Within GFN1-xTB (tight binding), ordered Ga0.5Al0.5As0.5P0.5 (Pmc21, No. 26) is found to have a mixing energy relative to GaAlAs2 and GaAlP2 in the Pmc21 structure of -27.85 meV per atom.

N substituting for O in cubic SrZrO3 (Pm-3m) (16.7% N) was studied in optB88-vdW, where its total magnetic moment per cell equals 1 μ_B and its maximum site-projected spin moment equals 0.486 μ_B.

Within HSE03, ordered AlP0.2As0.8 (R3m, No. 160) is found to have a calculated lowest direct bandgap of 2.524 eV.

Within DFT-PBEsol, P on the Se site in a sheet of molybdenum(IV) selenide (MoSe2) (1/24 substitution) (remark: doubtful) is found to have a vacuum work function of 5.42 eV.

SnSi3CGe3 (Cm, No. 8) was studied in SevenNet-0 (machine-learned potential), where its mean atomic volume equals 20.2 Å3/atom.

Within DFT-PBEsol, a neutral Hf-site vacancy in Ti6Hf2CN7 (I4/mmm, No. 139) (32 atoms per supercell) is found to have an average outward displacement of the defect's nearest neighbors of 0.000 Å and a displacement d_max of the most displaced host atom of 0.130 Å.

Pb on the Li site (site 1 of 2) in ordered LiTa0.5Nb0.5O3 (R3, No. 146) (1/8 substitution) was studied in LAK (remark: doubtful: it includes the strain energy of another functional's geometry), where its substitutional energy equals 4.75 eV.

Within MACE-MPA-0 (machine-learned potential), GeC3Si4O16 (C2) is found to have a mean atomic volume of 11.9 Å3/atom.

Within DFT-PBE, a (001)-oriented slab of Pt4Ru (approx. thickness: 14 Å, orientation: {110} (parent cubic basis), substitution: Ni for outermost Pt) is found to have a vacuum work function of 4.26 eV.

the (010) InAl5P6 surface (Cm, No. 8) (17.6 Å thick film) was studied in DFT-r2SCAN, where its E_vac − E_VBM equals 5.91 eV.

Ba6N2BiSb (P-6m2, No. 187) was studied in DFT-PBE (remark: doubtful), where its mean nearest-neighbour distance equals 2.919 Å and its c equals 6.722 Å.

A neutral Ga-on-Al antisite in ordered Ga1.5Al0.5O3 (R3, No. 146) (40 atoms per supercell) was studied in DFT (LDA), where its calculated largest Eg near the Fermi energy equals 2.804 eV and its calculated energy of the lowest unoccupied state relative to the highest occupied state equals 2.804 eV. Experiment gives Ga1.5Al0.5O3 (alloy, monoclinic beta, C2/m) a band gap of 5.15 eV (film, XPS energy loss onset).

Within MACE-MPA-0 (machine-learned potential), a neutral Cu-site vacancy in CuAl2 (Cmcm, No. 63) (36-atom simulation cell, Al-rich chemical potentials) is found to have an E_f of 0.43 eV.

N on the C site (next to 4 Ti and 2 W) in WTi3C2 (Ima2, No. 46) (1/8 substitution) was studied in DFT-PBE, where its substitutional energy equals -1.11 eV.

the (110) ordered Cd0.5Hg0.5Te surface (Pmc21, No. 26) (4.0 Å thick film) was studied in SevenNet-0 (machine-learned potential), where its E_surf equals 0.09 J/m^2.

Within optB86b-vdW+U, ordered ZnSi0.5Ge0.5P2 (I-4, No. 82) is found to have a directional harmonic mean hole mass ⟨1/mh*⟩⁻¹ of 0.272 m_0.